- Cs3Sb2I9 (P-3m1), +0.8% biaxial strain in the (0001) plane: HSE06@PBE theoretical band gap E_g 2.0 eV; vs experimental value: unstrained Cs3Sb2I9 (layered perovskite, P-3m1): band gap 2.05 eV
- WMoSi4 (P2), -2.4% biaxial strain in the (001) plane: GGA-PBEsol theoretical band gap E_g 0.0 eV
- vacancy-ordered double perovskite Cs2PtCl6 (Fm-3m), +0.5% uniaxial strain along [111]: SCAN theoretical band gap E_g 2.4 eV; vs experimental value: unstrained Cs2PtCl6 (Fm-3m): optical gap 2.16 eV (powder)
- tetragonal LaCuSbO (No. 129): LDA theoretical band gap E_g 0.0 eV
- 4H-SiC (P63mc), +2% biaxial strain in the (11-20) plane, other dimensions held: GW (G₀W₀@PBEsol) theoretical band gap E_g 2.9 eV; vs experimental value: unstrained SiC (4H polytype, P63mc): band gap 3.26 eV
- 1T-HfS2 (P-3m1): HSE theoretical band gap E_g 1.7 eV; vs experimental value: band gap 1.96 eV (n-type)
- cubic YHg (No. 221): vdW-DF-cx theoretical band gap E_g 0.0 eV
- tetragonal Fe₈Co₇Ni (No. 123): WC theoretical band gap E_g 0.0 eV
- trigonal ordered Ga₀.₅Al₀.₅N (No. 156), biaxially strained by -1% in the (0001) plane: HSE06@PBE theoretical band gap E_g 4.1 eV
- monoclinic GeSi₂N₄ (No. 11), +0.8% strain applied along the [010] axis: GFN1-xTB (tight binding) theoretical band gap E_g 3.7 eV
- Mo2V2Se3Te5, sheet: r²SCAN theoretical band gap E_g 0.0 eV
- Hg2Cd2S3Se (P3m1): revTPSS theoretical band gap E_g 0.0 eV
- Mg2Cd2CaZnSe6 (Cm): HSE06@PBE theoretical band gap E_g 2.4 eV
- cinnabar-type cadmium telluride: SCAN theoretical band gap E_g 0.3 eV; vs experimental value: CdTe (phase not stated): band gap 1.44 eV (300 K, direct; zincblende and wurtzite not distinguished)
- BN (boron nitride), 2D form, in-plane strain: +3%, biaxial: HSE theoretical band gap E_g 5.7 eV
- Al5P4Sb (I-4): GGA-PBEsol theoretical band gap E_g 1.3 eV